When Fe4O5 (Cmcm) is measured, the volume is 9.94 Å³/atom (diffraction). According to r2SCAN, Fe<sub>4</sub>O<sub>5</sub> (iron oxide) in Cmcm has a cell volume per atom of 10 Å³/atom.

When SnS (Pnma) is measured, the volume is 24.31 Å³/atom (diffraction). At the rev-vdW-DF2 level, α-tin(II) sulfide shows a cell volume per atom of 25 Å³/atom.

According to r2SCAN, TcRu3 in P63/mmc has a cell volume per atom of 14 Å³/atom.

According to r2SCAN, Ti<sub>5</sub>NbC<sub>3</sub> (titanium niobium carbide) in C2/m has a cell volume per atom of 13 Å³/atom.

In the lab, LuTe (Fm-3m) shows a volume of 26.48 Å³/atom (diffraction). At the r2SCAN level, B1 lutetium monotelluride shows a cell volume per atom of 27 Å³/atom.

At the r2SCAN level, Sc<sub>4</sub>Mn<sub>4</sub>Si<sub>7</sub> (scandium manganese silicide) in I4/mmm (no spin) shows a cell volume per atom of 14 Å³/atom.

According to r2SCAN, CaTiAs<sub>2</sub> (calcium titanium arsenide) in R-3m has a cell volume per atom of 21 Å³/atom.

Measurements on B3KO9Sr4 (Ama2) find a volume of 13.40 Å³/atom (295 K, diffraction). At the r2SCAN level, B<sub>3</sub>KO<sub>9</sub>Sr<sub>4</sub> in Ama2 shows a cell volume per atom of 13 Å³/atom.

At the r2SCAN level, intermetallic MnOs in Pmma shows a cell volume per atom of 13 Å³/atom.

According to r²SCAN+rVV10, Li2MgCl4 in Imma has a cell volume per atom of 20 Å³/atom.

At the HSEsol level, SrPb2SnTe4 in R-3m shows a cell volume per atom of 34 Å³/atom.

According to r2SCAN, intermetallic TaMn in Pm-3m has a cell volume per atom of 14 Å³/atom.

According to r2SCAN, CsCa(N<sub>3</sub>)<sub>3</sub>·H<sub>2</sub>O in P-1 has a cell volume per atom of 15 Å³/atom.

At the r2SCAN level, AlIS in P2<sub>1</sub>/c shows a cell volume per atom of 31 Å³/atom.

In experiments on Ba3In2O6 (I4/mmm), the volume is 17.29 Å³/atom (diffraction). According to HSE06, Ba<sub>3</sub>In<sub>2</sub>O<sub>6</sub> (barium indium oxide) in I4/mmm has a cell volume per atom of 17 Å³/atom.

When TaS2 (P63/mmc) is measured, the volume is 19.18 Å³/atom (diffraction). At the r2SCAN level, TaS2 in P63/mmc (no spin) shows a cell volume per atom of 20 Å³/atom.

At the HSE06 level, AgMg<sub>2</sub>F<sub>5</sub> (silver magnesium fluoride) in Cmcm shows a cell volume per atom of 13 Å³/atom.

At the r2SCAN level, intermetallic CoGa<sub>6</sub>Sn<sub>2</sub> in Amm2 (no spin) shows a cell volume per atom of 19 Å³/atom.

According to r2SCAN, Tl<sub>2</sub>HgSnSe<sub>4</sub> (thallium mercury tin selenide) in I-42m has a cell volume per atom of 29 Å³/atom.

In the lab, Cr2Se3 (R-3) shows a volume of 19.49 Å³/atom (diffraction). According to r2SCAN, dichromium triselenide in P-31c has a cell volume per atom of 20 Å³/atom.

At the r2SCAN level, Rh<sub>4</sub>InAs<sub>3</sub> (rhodium indium arsenide) in Pm shows a cell volume per atom of 16 Å³/atom.

At the r2SCAN level, intermetallic Ti<sub>3</sub>V<sub>2</sub>Mn<sub>3</sub> in Immm shows a cell volume per atom of 14 Å³/atom.

At the HSE06 level, ordered GaSb<sub>0.875</sub>P<sub>0.125</sub> in F-43m shows a cell volume per atom of 28 Å³/atom.

According to r²SCAN+rVV10, SbAsTeSe2 in R3m has a cell volume per atom of 27 Å³/atom.

Experiment gives CaV4O9 (P4/n) a volume of 12.42 Å³/atom (diffraction). According to HSE06, CaV<sub>4</sub>O<sub>9</sub> (calcium vanadium oxide) in P4/n has a cell volume per atom of 13 Å³/atom.

According to r2SCAN, TiNiP (titanium nickel phosphide) in Pnma has a cell volume per atom of 12 Å³/atom.

In the lab, FeSb2 (Pnnm) shows a volume of 20.32 Å³/atom (diffraction). According to r2SCAN, iron diantimonide in Pnnm has a cell volume per atom of 21 Å³/atom.

At the r²SCAN+U+rVV10 level, Ga<sub>2</sub>Ge<sub>2</sub>O<sub>12</sub>SnY<sub>2</sub> in P-1 (no spin) shows a cell volume per atom of 13 Å³/atom.

According to r²SCAN+U, Ca<sub>2</sub>TaMoO<sub>6</sub> (calcium tantalum molybdenum oxide) in P2<sub>1</sub>/c has a cell volume per atom of 12 Å³/atom.

According to r2SCAN, TaFeSi in Pnma has a cell volume per atom of 14 Å³/atom.

At the r²SCAN+U level, suzukiite (BaO<sub>7</sub>Si<sub>2</sub>V) shows a cell volume per atom of 13 Å³/atom.

According to r2SCAN, SrGdNiO<sub>4</sub> (strontium gadolinium nickel oxide) in I4mm has a cell volume per atom of 12 Å³/atom.